DFT results

| Compound | Space group | System | observed | Method | Remark | Result |
|---|---|---|---|---|---|---|
| Mg₂TiGeO₆ | R3 | neutral Ge antisite on the Ti site, 40 atoms/cell | - | PBE | - | computed largest spacing between adjacent energy levels near the Fermi level 3.434 eV; computed gap between the highest occupied and lowest unoccupied levels 3.434 eV |
| Zr₃SiO₈ | Cmmm | Bi atom occupying a Zr lattice site (site 2 of 2), substitution level 1/6 | - | HSE06 | - | computed largest spacing between adjacent energy levels near the Fermi level 2.540 eV; computed gap between the highest occupied and lowest unoccupied levels 0.000 eV |
| ordered SnS₀.₅Se₁.₅ | P2₁/m | In atom occupying a Sn lattice site (next to 1 S and 5 Se), with 12.5% indium | - | r²SCAN+rVV10 | doubtful: it relaxed to a cell whose proportions differ from the given one's by over 8% | computed largest spacing between adjacent energy levels near the Fermi level 0.838 eV; computed gap between the highest occupied and lowest unoccupied levels 0.000 eV |
| ordered Na₀.₅Li₀.₅NbBr₆ | Pc | - | - | r²SCAN+D3(BJ) | - | computed largest spacing between adjacent energy levels near the Fermi level 1.701 eV; computed gap between the highest occupied and lowest unoccupied levels 1.701 eV |
| CdZn₂S₃ | P3m1 | neutral Cd vacancy (site 1 of 2), 36 atoms/cell | - | WC | doubtful: the moment doesn't fit the electron count, so bands are partly filled on this k-mesh | computed largest spacing between adjacent energy levels near the Fermi level 1.204 eV; computed gap between the highest occupied and lowest unoccupied levels 0.000 eV |
| K₄ZnAs₂ | R-3m | neutral As antisite on the Zn site, 28 atoms/cell | - | HSE06@PBE | doubtful | computed largest spacing between adjacent energy levels near the Fermi level 0.958 eV |
| ordered LiTa₀.₅Nb₀.₅O₃ | Amm2 | - | - | r2SCAN | - | computed largest spacing between adjacent energy levels near the Fermi level 3.832 eV; computed gap between the highest occupied and lowest unoccupied levels 3.832 eV |
| rhombohedral lanthanum aluminate | R-3c | - | band gap 5.6 eV (single crystal, optical measurement) | PBE | - | computed largest spacing between adjacent energy levels near the Fermi level 4.036 eV; computed gap between the highest occupied and lowest unoccupied levels 4.036 eV |
| Na2MoO4 | Fd-3m | neutral O vacancy, 28-atom cell | undoped Na2MoO4 (Fd-3m): optical gap 4.57 eV (absorption edge from [F(R)hv]^2 plot, UV-Vis diffuse reflectance) | PBEsol | - | computed largest spacing between adjacent energy levels near the Fermi level 2.623 eV; computed gap between the highest occupied and lowest unoccupied levels 1.420 eV |
| β-silicon nitride | - | neutral N vacancy (site 2 of 2), 42 atoms/cell | undoped Si3N4 (amorphous): band gap 5.0 eV (stoichiometric) | PBE+D3(BJ) | - | computed largest spacing between adjacent energy levels near the Fermi level 2.440 eV; computed gap between the highest occupied and lowest unoccupied levels 0.000 eV |
| Mg3Zn2O5 | C2/m | neutral O vacancy (next to 3 Mg and 3 Zn), 30-atom cell | - | PBE | - | computed largest spacing between adjacent energy levels near the Fermi level 2.344 eV; computed gap between the highest occupied and lowest unoccupied levels 2.344 eV |
| Cd5ZnS6 | P3m1 | neutral S vacancy (site 3 of 6), 48-atom cell | - | HSE06@PBE | - | computed largest spacing between adjacent energy levels near the Fermi level 1.795 eV; computed gap between the highest occupied and lowest unoccupied levels 1.795 eV |
| Hf3ZrO8 | P-4m2 | - | - | r2SCAN | - | computed largest spacing between adjacent energy levels near the Fermi level 4.926 eV; computed gap between the highest occupied and lowest unoccupied levels 4.926 eV |
| ZrO2 | P42/nmc | - | band gap 5.8 eV (tetragonal) | HSE06@PBE | - | computed largest spacing between adjacent energy levels near the Fermi level 6.096 eV; computed gap between the highest occupied and lowest unoccupied levels 6.096 eV |
| GeBiSbS₄ | R3m | - | - | r²SCAN+rVV10 | - | computed largest spacing between adjacent energy levels near the Fermi level 0.255 eV; computed gap between the highest occupied and lowest unoccupied levels 0.255 eV |
| ordered Ge₀.₂Si₀.₈ | R-3m | Ga atom occupying a Si lattice site (site 1 of 4), with 4.17% gallium | Ge0.2Si0.8 (alloy, amorphous): optical gap 1.62 eV (film, hydrogenated (a-Si1-xGex:H), glow discharge) | PBEsol | - | computed largest spacing between adjacent energy levels near the Fermi level 0.256 eV; computed gap between the highest occupied and lowest unoccupied levels 0.000 eV |